- Ta3Co2Au3 (P2/m): r2SCAN meta-GGA net magnetization 0.00 Bohr magnetons per atom
- MgZn2As2 (P-3m1): r2SCAN meta-GGA net magnetization 0.00 Bohr magnetons per atom
- KCaAs (P4/nmm): r2SCAN meta-GGA net magnetization 0.00 Bohr magnetons per atom
- SrIr2P2 (P3221): r2SCAN meta-GGA net magnetization 0.00 Bohr magnetons per atom
- Na2In3Sn2B4N4 (P-6m2): DFT (PBEsol) net magnetization 0.00 Bohr magnetons per atom
- KCu3O4 (P4/mmm): r²SCAN+U net magnetization 0.00 Bohr magnetons per atom
- LiNb14O15 (Pmmm): r2SCAN meta-GGA net magnetization 0.00 Bohr magnetons per atom
- Na6Mg(SO4)4 (P1): r²SCAN+rVV10 net magnetization 0.00 Bohr magnetons per atom
- Ca3AlP3 (Pnma): r2SCAN meta-GGA net magnetization 0.00 Bohr magnetons per atom
- PbTh2O5 (P4/nmm): HSE06 hybrid DFT net magnetization 0.00 Bohr magnetons per atom
- BaRuO3 (P63/mmc): r2SCAN meta-GGA (remark: the magnetic order is undecided) net magnetization 0.09 Bohr magnetons per atom; vs experimental value: BaRuO3 (3C cubic perovskite, Pm-3m): saturation moment per atom 0.16 μB
- MgSc4Al6O16 (C2): r2SCAN meta-GGA net magnetization 0.00 Bohr magnetons per atom
- Co10Ge3Si7 (P21): r2SCAN meta-GGA net magnetization 0.00 Bohr magnetons per atom
- MgV10Cu7 (C2/m): r2SCAN meta-GGA net magnetization 0.01 Bohr magnetons per atom
- CdSe3I2 (P-3): r2SCAN meta-GGA net magnetization 0.00 Bohr magnetons per atom
- Zn4ScTe6 (C2/m): r²SCAN+rVV10 net magnetization 0.00 Bohr magnetons per atom
- MnGeO3 (I41/a): HSE06 hybrid DFT (remark: the magnetic order is undecided) net magnetization 0.00 Bohr magnetons per atom
- Lu2NiSn6 (Cmmm): r2SCAN meta-GGA net magnetization 0.00 Bohr magnetons per atom
- SrPtO3 (P63cm): r2SCAN meta-GGA net magnetization 0.00 Bohr magnetons per atom
- Sr2LaO3 (I4/mmm): r²SCAN+rVV10 net magnetization 0.00 Bohr magnetons per atom
- Ca2CdSnTe4 (P4/mmm): r²SCAN+rVV10 net magnetization 0.00 Bohr magnetons per atom
- MgRu (P4/nmm): r2SCAN meta-GGA net magnetization 0.00 Bohr magnetons per atom
- Na2AlO2 (R-3m): r2SCAN meta-GGA net magnetization 0.00 Bohr magnetons per atom
- InGa2Al3As6 (P31m): r2SCAN meta-GGA net magnetization 0.00 Bohr magnetons per atom
- LaNbC2 (Pnma): r2SCAN meta-GGA net magnetization 0.00 Bohr magnetons per atom
- SrHfGe2O7 (C2): r²SCAN+rVV10 net magnetization 0.00 Bohr magnetons per atom
- Cu13Ta4Nb8O36 (C2/m): r2SCAN meta-GGA net magnetization 0.02 Bohr magnetons per atom
- TlHfF7 (P21): r2SCAN meta-GGA net magnetization 0.00 Bohr magnetons per atom
- ThMn26Co27 (Pm-3m): r2SCAN meta-GGA net magnetization 2.06 Bohr magnetons per atom
- Bi31MoAs16S32 (Pm): r²SCAN+rVV10 (remark: the magnetic order is undecided) net magnetization 0.04 Bohr magnetons per atom
- Cs2SnSe3 (C2/m): r2SCAN meta-GGA net magnetization 0.00 Bohr magnetons per atom
- Ni2Ir3Zn3 (P4/mmm): r2SCAN meta-GGA net magnetization 0.00 Bohr magnetons per atom